Calculations on SrMgGa4 (No. 187) with rMS-RPBEl yield a calculated band gap of 0.00 eV.
As measured, InGaP2 (phase not stated) has a band gap of 1.83 eV (p-type layer in tandem cell). With DSH, we obtain for InGaP2 (No. 156) (-0.75% axial strain in the [1-100] direction) a calculated band gap of 1.54 eV.
With DFT (LDA), we obtain for cubic Laves phase YbCo2 (remark: 4f levels left out) a calculated band gap of 0.00 eV.
Calculations on Zn2TeCl2 (C2/m) with HISS yield a calculated band gap of 0.00 eV.
Experimentally, unstrained Ba3In2O6 (tetragonal, I4/mmm) has a band gap of 2.8 eV (powder). With BEEF-vdW, we obtain for Ba3In2O6 (No. 139) (+3% shear deformation between [110] and [001]) a calculated band gap of 0.94 eV.
When unstrained ScSi (Cmcm) is measured, the band gap is 0 eV (metallic, no gap). Calculations on CrB-type scandium monosilicide (No. 63) (-2% axial strain in the [010] direction) with TPSS yield a calculated band gap of 0.00 eV.
With hybrid DFT (HSE06), we obtain for HgMgSe2 (Cm) (at 4 GPa) a calculated band gap of 1.70 eV.
With DFT-PBEsol, we obtain for Zr3Ta6BC2 (No. 12) a calculated band gap of 0.00 eV.